Calculated properties

Task: estimate the PBE result for Na13Zn4As3 [P3m1].
Answer: volume 25.0 A^3/atom

As measured, HfGeO4 (I41/a) has a volume of 10.34 Å³/atom (diffraction).
Q: What does r2SCAN give for scheelite HfGeO₄?
A: The volume is 10.3 A^3/atom.

Task: estimate the r2SCAN+U result for Mn2V3O8 [Cm].
Answer: ρ 4.33 g cm⁻³

Q: What does r2SCAN+U give for rhombohedral Fe₃CrO₆ [R32]?
A: The site magnetic moment (max.) is 3.91 μB, the saturation magnetic polarisation Js is 0.00 T and the lowest energy among non-FM spin configurations, referenced to FM is -190 meV per magnetic atom.

Q: What does PBE with independent particles and HSE06's gap, where absorption reaches 1 per μm give for monoclinic PmLuO₃ [Cm] (gap: HSE06, wavelength: 589, thickness: 500) (remark: by direct transitions alone, 0.18 eV above the indirect gap)?
A: The photon energy at which the absorption coefficient reaches 1 μm⁻¹ is 5.37 eV.

Task: estimate the r2SCAN+rVV10 result for orthorhombic Rb₅SbO₄F₂ [Amm2].
Answer: modulus of elasticity in shear 10 GPa and modulus of elasticity 27 GPa

Task: estimate the PBE result for monoclinic Na₃NiMn₂O₆ [C2].
Answer: formation energy from the elements -1.54 eV per atom

Q: What does r2SCAN give for triclinic RhGe₅P₃ [P1]?
A: The ρ is 5.53 g cm⁻³ and the cohesive energy per atom is 4.11 eV per atom.

Q: What does r2SCAN+rVV10 give for trigonal VMnAs₂ [P3̄m1]?
A: The ρ is 6.48 g cm⁻³, the energy relative to competing phases is 24 meV/atom, the cohesive energy per atom is 4.17 eV per atom and the Fermi-level density of states is 0.33 per eV per atom.

Task: estimate the HSE06 result for tetragonal CsCl₅ [I4/mmm].
Answer: computed min. direct gap 3.21 eV

Q: What does PBE give for orthorhombic LaNi₂Zn [Pnma]?
A: The modulus of elasticity in shear is 21.8 GPa and the modulus of elasticity is 60 GPa.

As measured, LiInSe2 (orthorhombic, Pna21) has a density of 4.47 g/cm³.
Q: What does r2SCAN+rVV10 give for chalcopyrite LiInSe₂?
A: The ρ is 4.49 g cm⁻³ and the cohesive energy per atom is 3.44 eV per atom.

Q: What does r2SCAN give for orthorhombic MnIr(CN)₃ [Cmcm]?
A: The magnetic moment is 0.00 Bohr magnetons per atom.

Task: estimate the r2SCAN result for Mn2Bi3 [Ibam].
Answer: site magnetic moment (max.) 4.03 μB, saturation magnetic polarisation Js 0.63 T, magnitude of the spin polarization at the Fermi level 19 % and lowest energy among non-FM spin configurations, referenced to FM 36.2 meV per magnetic atom

Q: What does r2SCAN give for hexagonal MnCuGe [P6₃mc]?
A: The volume is 14.7 A^3/atom.

Q: What does r2SCAN+U fit to orders, Monte Carlo give for cubic Ac₂NiMnO₆ [Fm3̄m]?
A: The Curie temperature from energy mapping is 347 K.

Task: estimate the the Wannier-Mott model (on r2SCAN's masses and permittivity) result for tetragonal ordered AlAs₀.₅P₀.₅ [I4̄2d].
Answer: Eb (Wannier-Mott) 0.036 eV and effective Bohr radius of the Mott-Wannier exciton 25.8 Å

Task: estimate the r2SCAN result for cubic KCoH₃ [Pm3̄m].
Answer: ρ 3.51 g cm⁻³, energy relative to competing phases 221 meV/atom and cohesive energy per atom 2.53 eV per atom

Measurements on Na2SrP4O12 (P4/nbm) find a volume of 12.74 Å³/atom (diffraction).
Q: What does r2SCAN give for tetragonal Na₂SrP₄O₁₂ [P4/nbm]?
A: The volume is 12.8 A^3/atom.

Q: What does r2SCAN give for SrCu5Ge3 [Cmcm]?
A: The formation energy from the elements is -0.20 eV per atom.

Q: What does r2SCANh give for monoclinic YBiO₂(TeO₃) [Cm]?
A: The computed min. direct gap is 3.52 eV, the ρ is 6.89 g cm⁻³ and the energy relative to competing phases is 21 meV/atom.

Q: What does PBE give for hexagonal ZrIrSn [P6̄2c]?
A: The ρ is 11.44 g cm⁻³, the energy relative to competing phases is -128 meV/atom, the cohesive energy per atom is 6.31 eV per atom and the Fermi-level density of states is 0.45 per eV per atom.

Task: estimate the r2SCAN+rVV10 result for Nb3Sb2Te5 [I-43m].
Answer: formation energy from the elements -0.50 eV per atom

Q: What does r2SCAN give for CeYGa4 [P6/mmm]?
A: The formation energy from the elements is -0.75 eV per atom.